chalcopyrite ZnGeP2 (space group #122), biaxial ε_∥ = +0.5%, (110) plane
functional: hybrid DFT (HSE06)
computed band gap: 1.95 eV
observed: unstrained ZnGeP2 (I-42d): band gap = 2.0 eV (single crystal, absorption edge and electroreflectance)

ZrCuGa5 (space group #123)
functional: PET-OMat-S (machine-learned potential)
remark: without LO-TO splitting
ω_max(Γ): 224 1/cm

Al5C3N (space group P63mc), +1% uniaxial strain along [11-20]
functional: DFT (PBEsol)
frequency of the lowest Γ-point optical mode (negative values denote imaginary frequencies): 80.39 1/cm
mean clamped-ion dielectric constant: 7.292
directionally averaged long-wavelength refractive index: 2.700

Bi2O2S (space group #164), biaxial ε_∥ = -2%, (0001) plane
functional: DFT (PBEsol)
remark: without LO-TO splitting
ω_max(Γ): 376 1/cm

Ba4SeS2Te (space group Pmmm), +1% uniaxial strain along [001]
functional: DFT (r2SCAN)
a: 4.674 Å
b-axis length: 6.669 Å
lattice parameter c: 9.513 Å
density: 4.591 g cm⁻³
avg. NN distance r_NN: 3.292 Å
d_min(S–first shell): 3.306 Å

PbGe4C (space group P3m1)
functional: DFT (PBEsol)
enthalpy of formation: 0.46 eV/atom

Ba2CuO2F (space group #166), biaxial ε_∥ = -1%, (0001) plane
functional: DFT (r2SCAN)
a: 4.182 Å
lattice parameter c: 25.47 Å
density: 5.027 g cm⁻³
avg. NN distance r_NN: 2.230 Å
d_min(Cu–first shell): 1.790 Å
maximum first-shell Cu–neighbour separation r_max: 1.790 Å

AcAgOSe (space group #129), biaxial ε_∥ = +1%, (110) plane
functional: DFT (PBEsol)
frequency of the lowest Γ-point optical mode (negative values denote imaginary frequencies): 43.61 1/cm

RhIrNi2Al4 (space group #25)
functional: MACE-MPA-0 (machine-learned potential)
compression modulus: 195 GPa

MgScCuSn (space group #216)
functional: r2SCAN+rVV10
average volume per atom: 19.0 Å^3/atom

ZrGaAl2 (space group #139), external pressure of 15 GPa
functional: DFT (PBEsol)
density of states within about 0.2 eV of the Fermi energy: 0.296 states/eV per atom
avg. Fermi velocity v_F: 6.710 10⁵ m/s

ordered Cd0.25Zn0.75S0.25Te0.75 (space group #38)
functional: OFR2
enthalpy of formation: -0.55 eV/atom

MgYAuGa (space group F-43m)
functional: WC
frequency of the lowest Γ-point optical mode (negative values denote imaginary frequencies): 88.30 1/cm

Ba2CoAuN (space group #123), external pressure of 3 GPa
functional: DFT (PBEsol)
density of states within about 0.2 eV of the Fermi energy: 0.434 states/eV per atom

Ta2WTi (space group #225)
functional: DFT (r2SCAN)
density of states within about 0.2 eV of the Fermi energy: 1.398 states/eV per atom
orientationally averaged unscreened plasma frequency: 7.528 eV
orientationally averaged ρλ figure of merit: 4.625 10⁻¹⁶ Ω m²

ordered ZnSn0.5Ge0.5P2 (space group #82)
functional: HISS
average volume per atom: 21.0 Å^3/atom